Computed values

Formula	Space group	System	Functional	Remark	Result	measured
Y2Ni4ZnGe3	C222	Cu substituting for Ni (site 2 of 3), 1 in 12	r2SCAN	-	a-axis lattice constant 5.709 angstrom; lattice constant b 5.707 angstrom; unit-cell parameter c 9.684 angstrom; average distance from the impurity site to the 4 nearest atoms 2.425 angstrom; relative change in volume per atom 0.436 %	-
ZrMg14Ca	P4/mmm, no. 123	-	r2SCAN	-	a-axis lattice constant 6.498 angstrom; unit-cell parameter c 8.888 angstrom	-
CsCl-type InRh	Pm-3m, no. 221	Si incorporated on the In sublattice, 6.25% Si substitution	r2SCAN	-	a-axis lattice constant 3.191 angstrom; average distance from the impurity site to the 8 nearest atoms 2.598 angstrom; relative change in volume per atom -1.207 %	-
WNbS4	P1, no. 1	-	r2SCAN+D3(BJ)	-	a-axis lattice constant 5.639 angstrom; lattice constant b 6.335 angstrom; unit-cell parameter c 6.527 angstrom	-
LiCaAs	-	(001) film, about 8 Å thick	PBEsol	-	a-axis lattice constant 4.271 angstrom; lattice constant b 7.156 angstrom; mean NN distance 2.641 angstrom; thickness d from the bottommost to the topmost atom 6.602 angstrom	-
Rh3TiHf2	P4/mmm, no. 123	-	r2SCAN	-	a-axis lattice constant 3.087 angstrom; unit-cell parameter c 10.28 angstrom; density 12.09 g/cm3; mean NN distance 2.740 angstrom; minimum distance between any two atoms 2.661 angstrom	-
Al5GaAs2Sb4	P3m1, no. 156	-	r2SCAN	-	a-axis lattice constant 4.234 angstrom; unit-cell parameter c 20.95 angstrom	-
Sc2CrH6	Fm-3m	V substituting for Cr, 1 in 4	r2SCAN	-	a-axis lattice constant 6.574 angstrom; average distance from the impurity site to the 6 nearest atoms 1.739 angstrom; relative change in volume per atom 1.593 %	-
delafossite AgInO2	R-3m	Sb substituting for In, 14.3% Sb	r2SCAN	-	a-axis lattice constant 3.304 angstrom; unit-cell parameter c 19.09 angstrom; average distance from the impurity site to the 6 nearest atoms 2.181 angstrom; relative change in volume per atom 1.930 %	-
Hf2Zr2Nb3N7	C2/m	-	r2SCAN	-	a-axis lattice constant 10.06 angstrom; lattice constant b 4.483 angstrom; unit-cell parameter c 7.153 angstrom; density 9.534 g/cm3; mean NN distance 2.195 angstrom; ∠(a, c) of the conventional cell 98.24 degrees	-
Pt2IrZr	P4/mmm, no. 123	-	r2SCAN	-	a-axis lattice constant 3.967 angstrom; unit-cell parameter c 4.052 angstrom	-
Ni3Si	Pm-3m, no. 221	Pt incorporated on the Ni sublattice, 1 of 24 replaced	r2SCAN	-	a-axis lattice constant 3.486 angstrom; average distance from the impurity site to the 12 nearest atoms 2.526 angstrom; relative change in volume per atom 1.888 %	-
Ti2Cu3Al	P63/mmc	-	r2SCAN	-	a-axis lattice constant 4.944 angstrom; unit-cell parameter c 7.881 angstrom; density 6.237 g/cm3; mean NN distance 2.558 angstrom; minimum distance between any two atoms 2.408 angstrom	-
Zn3Ti3N	Fd-3m, no. 227	Co incorporated on the Zn sublattice (6-fold site), 1 of 12 replaced	r2SCAN	-	a-axis lattice constant 11.35 angstrom; average distance from the impurity site to the 6 nearest atoms 2.422 angstrom; relative change in volume per atom -1.239 %	-
GaCr2V2Se8	Imm2, no. 44	-	r2SCAN	-	a-axis lattice constant 7.309 angstrom; lattice constant b 7.368 angstrom; unit-cell parameter c 10.36 angstrom	-
Fe11Si5	Pm-3m	Sn substituting for Fe (next to 8 Fe), 9.09% Sn	r2SCAN	-	a-axis lattice constant 5.597 angstrom; average distance from the impurity site to the 8 nearest atoms 2.486 angstrom; relative change in volume per atom 3.387 %	-
GaSrSi	P-6m2, no. 187	Zn incorporated on the Ga sublattice, 1 of 8 replaced	r2SCAN	-	a-axis lattice constant 4.184 angstrom; unit-cell parameter c 4.729 angstrom; average distance from the impurity site to the 3 nearest atoms 2.382 angstrom; relative change in volume per atom 0.151 %	-
Ti2C	I4_1/amd, no. 141	Ga incorporated on the Ti sublattice, 1 of 16 replaced	PBEsol	-	a-axis lattice constant 6.034 angstrom; unit-cell parameter c 8.518 angstrom; average distance from the impurity site to the 3 nearest atoms 2.199 angstrom; relative change in volume per atom -0.747 %	-
PtSSe	-	I incorporated on the Se sublattice (site 3 of 4) in a sheet, 1 of 12 replaced	r2SCAN	-	a-axis lattice constant 3.623 angstrom; lattice constant b 12.55 angstrom; thickness d from the bottommost to the topmost atom 3.322 angstrom; average distance from the impurity site to the 3 nearest atoms 2.800 angstrom; areal strain based on area per atom 0.332 %	-
TmFe4Si2	P42/mnm	-	PBEsol	-	a-axis lattice constant 6.937 angstrom; unit-cell parameter c 3.701 angstrom; density 8.364 g/cm3; mean NN distance 2.383 angstrom; minimum distance between any two atoms 2.321 angstrom	a = 7.123 Å (powder X-ray diffraction)
GaNi3Ca2Ge4	P-4m2, no. 115	-	r2SCAN	-	a-axis lattice constant 4.067 angstrom; unit-cell parameter c 10.11 angstrom	-
In3Te4	P-43m, no. 215	Cd incorporated on the In sublattice, 1 of 12 replaced	r2SCAN	-	a-axis lattice constant 6.422 angstrom; average distance from the impurity site to the 4 nearest atoms 2.858 angstrom; relative change in volume per atom -1.411 %	-
NbW3S7Se	Cm	As substituting for S (site 4 of 7), 1 in 14	r2SCAN+D3(BJ)	-	a-axis lattice constant 25.44 angstrom; lattice constant b 3.230 angstrom; unit-cell parameter c 5.598 angstrom; average distance from the impurity site to the 3 nearest atoms 2.557 angstrom; relative change in volume per atom 0.758 %	-
MnLa4OS6	P6_3mc, no. 186	F incorporated on the O sublattice, 1 of 4 replaced	r2SCAN	not the ground state	a-axis lattice constant 9.512 angstrom; unit-cell parameter c 6.854 angstrom; average distance from the impurity site to the 4 nearest atoms 2.498 angstrom; relative change in volume per atom -0.144 %	-
PtIrMo6	Pm-3, no. 200	-	r2SCAN	-	a-axis lattice constant 4.983 angstrom	-
β-MoMgO4	-	Cd incorporated on the Mo sublattice (site 1 of 2), 1 of 4 replaced	PBEsol	-	a-axis lattice constant 10.98 angstrom; lattice constant b 9.256 angstrom; unit-cell parameter c 6.836 angstrom; average distance from the impurity site to the 4 nearest atoms 2.279 angstrom; relative change in volume per atom 2.472 %	-
Ge4RuP4	P1	-	HSE06	-	a-axis lattice constant 8.871 angstrom; lattice constant b 9.440 angstrom; unit-cell parameter c 9.789 angstrom	-
Zr3Co2Si4	C2/m, no. 12	Hf incorporated on the Zr sublattice (8-fold site), 11.1% Hf substitution	r2SCAN	-	a-axis lattice constant 9.940 angstrom; lattice constant b 3.866 angstrom; unit-cell parameter c 7.495 angstrom; average distance from the impurity site to the 8 nearest atoms 2.880 angstrom; relative change in volume per atom -0.279 %	-
Ga4ZrSc	Imm2, no. 44	Ta incorporated on the Sc sublattice, 12.5% Ta substitution	r2SCAN	-	a-axis lattice constant 3.994 angstrom; lattice constant b 6.603 angstrom; unit-cell parameter c 7.912 angstrom; average distance from the impurity site to the 10 nearest atoms 2.913 angstrom; relative change in volume per atom -0.775 %	-
Mg2HgSe3	Cc	-	r2SCAN	-	a-axis lattice constant 7.369 angstrom; lattice constant b 12.76 angstrom; unit-cell parameter c 7.391 angstrom	-
W2Ti2C3	R3m, no. 160	-	r2SCAN	-	a-axis lattice constant 3.048 angstrom; unit-cell parameter c 29.62 angstrom	-
AgCo2Ir	R-3m, no. 166	-	PBEsol	-	a-axis lattice constant 2.656 angstrom; unit-cell parameter c 51.26 angstrom	-